Computed values

Cu4As (I4/m), -1.2% strain applied along the [110] axis
functional: HSE
calculated band-gap energy: 0.00 eV

RuGa2 (Fddd), (100) biaxial strain, ε∥ = +2%, ε⊥ = 0
functional: GGA-PBEsol
calculated band-gap energy: 0.00 eV
lab value: unstrained RuGa2 (Fddd): band gap 0.42 eV (thermal gap)

AuS2Br (C222_1)
functional: DSH
calculated band-gap energy: 1.92 eV

TaNi6Sn (P4/mmm), (110) in-plane biaxial strain of -1%
functional: EV93
calculated band-gap energy: 0.00 eV

Ag2CdZrSe2Te2 (Fmm2)
functional: HSE
calculated band-gap energy: 1.28 eV

MgAg2GeSe4 (I-4), -0.8% strain applied along the [100] axis
functional: HSE
calculated band-gap energy: 1.60 eV

PbBrI (R-3m)
functional: HSE06+D3
calculated band-gap energy: 2.83 eV

Rb2AuI (R-3m)
functional: GGA-PBEsol
calculated band-gap energy: 3.01 eV

GaB4N3P2 (Imm2)
functional: HSE
calculated band-gap energy: 1.80 eV

NbW4Mo (Amm2)
functional: HSE
calculated band-gap energy: 0.00 eV

BaMn2Sb2 (I4/mmm), +3% uniaxial deformation along [100], cell otherwise fixed
functional: DFT-LDA
remark: not the ground state
calculated band-gap energy: 0.00 eV
lab value: unstrained BaMn2Sb2 (tetragonal ThCr2Si2-type, I4/mmm): band gap 0.41 eV (four-probe electrical resistivity)

CaGe4O9 (C2), (010) in-plane biaxial strain of -1%
functional: PBE0-1/3
calculated band-gap energy: 6.84 eV

ZrTi2Se6 (R-3)
functional: GGA-PBEsol
calculated band-gap energy: 0.00 eV

RuSbAs (Pmn2_1)
functional: MS1
calculated band-gap energy: 0.37 eV

LaBiRuAlO6 (R3), at p = 3 GPa
functional: GGA-PBEsol
calculated band-gap energy: 0.00 eV

La2GaSn (Amm2), at the lattice parameters of Sr2GaSn
functional: MS-PBEl
calculated band-gap energy: 0.00 eV

SnCl3 (C2/m)
functional: HSE06+D3
calculated band-gap energy: 3.95 eV

MgIn2GeO6 (R-3)
functional: r²SCAN
calculated band-gap energy: 2.60 eV

AlZn (I4_1/amd)
functional: HISS
calculated band-gap energy: 0.00 eV

InSiS3 (C2/m)
functional: HSE06+D3(BJ)
calculated band-gap energy: 2.49 eV

CaCdSn3O8 (Cm)
functional: MGGAC
calculated band-gap energy: 2.96 eV

Ag2CuSiSSe3 (Cm)
functional: r²SCAN
calculated band-gap energy: 0.00 eV

Cs2CaGeCl6 (Fm-3m)
functional: WC
calculated band-gap energy: 3.66 eV

SrZrRhAl (F-43m)
functional: B3LYP
calculated band-gap energy: 1.33 eV

CdY2Ag (P4/mmm), +2.4% biaxial strain in the (001) plane
functional: optB86b-vdW
calculated band-gap energy: 0.00 eV

BaSnF6 (Fm-3m), -0.8% biaxial strain in the (001) plane
functional: HSE
calculated band-gap energy: 8.23 eV

Mg6AlSn (P4/mmm)
functional: HSE12
calculated band-gap energy: 0.00 eV

GaAl4P5 (I-4), (001) in-plane biaxial strain of -0.8%
functional: SCAN
calculated band-gap energy: 1.85 eV

NaKTe (F-43m)
functional: HSE12s
calculated band-gap energy: 2.79 eV

NiSi2P3 (Imm2)
functional: AM05
calculated band-gap energy: 0.00 eV

Sn2CSi5 (Cmm2)
functional: HSE03
calculated band-gap energy: 0.00 eV

Ga2Al3P2Bi3 (R3m)
functional: PBEsol0
calculated band-gap energy: 0.62 eV